Ca2FeAlPO3 (P4/nmm) by HSE → calculated E_gap 0.7 eV
CrOF3 (P41) by HSE → calculated E_gap 3.9 eV
Sr2Rh4InSn3 (P-4m2) by r²SCAN → calculated E_gap 0.0 eV
Tl2LaTbSe4 (P2/m) by HSE (remark: 4f levels left out) → calculated E_gap 1.8 eV
Cs2Mg2BiP (P4mm) by r2SCAN+rVV10 → calculated E_gap 1.1 eV
BaIrSnGe (P4/nmm) by r²SCAN → calculated E_gap 0.0 eV
K2NaNbO4 (I-4) by HSE → calculated E_gap 5.7 eV
Li4MnPu3Se8 (R-3m) by HSE → calculated E_gap 0.0 eV
HfPd6Sb (P4/mmm) by r²SCAN → calculated E_gap 0.0 eV
Cs3Na3MnCl8 (R-3m) by HSE → calculated E_gap 4.9 eV
Ba3Ta2Se9 (P2_1/c) by HSE → calculated E_gap 1.9 eV; vs measured: band gap = 1.6 eV (monoclinic Ba3TM2Se9 type, powder, 298 K, UV-vis diffuse reflectance)
Ba2Cu2AlF12 (P-1) by HSE → calculated E_gap 0.8 eV
SrFeNpO5 (C2/c) by HSE → calculated E_gap 1.4 eV
Cu5O(PO4)3 (P2_1/m) by HSE → calculated E_gap 0.0 eV
In2MoTeO8 (Cmmm) by HSE → calculated E_gap 0.3 eV
C11H9F3N4O2 (P-1) by HSE → calculated E_gap 2.4 eV
arsenopyrite-type FeAsTe by HSE → calculated E_gap 1.5 eV
LaPdGe3 (P2/m) by r²SCAN → calculated E_gap 0.0 eV
C4H5AgN4O3 (P2_1) by HSE → calculated E_gap 3.3 eV
BaIn2Sn2 (I4/mmm) by HSE → calculated E_gap 0.0 eV
FeNiAl12 (Amm2) by r²SCAN → calculated E_gap 0.0 eV
Rb2NaTiOF5 (I4mm) by HSE → calculated E_gap 6.1 eV
NiTi2S4 (Fd-3m) by HSE → calculated E_gap 0.0 eV
Cs2GdScS4 (P-3m1) by r2SCAN+rVV10 → calculated E_gap 2.2 eV
La2AgIn (Pmm2) by r²SCAN → calculated E_gap 0.0 eV
Li8NpSe6 (R-3) by HSE → calculated E_gap 2.5 eV
Cs2Pd(NO2)2Cl2 (P-1) by r²SCAN → calculated E_gap 2.8 eV
C3H5N3O4S (P-1) by HSE → calculated E_gap 6.1 eV
CaPbBr4 (C2/m) by HSE → calculated E_gap 4.0 eV
BiSbI6 (C2) by HSE → calculated E_gap 2.6 eV
MgPt7In2P2 (I4/mmm) by r²SCAN → calculated E_gap 0.0 eV
CdFe3(CO3)4 (P1) by HSE → calculated E_gap 3.3 eV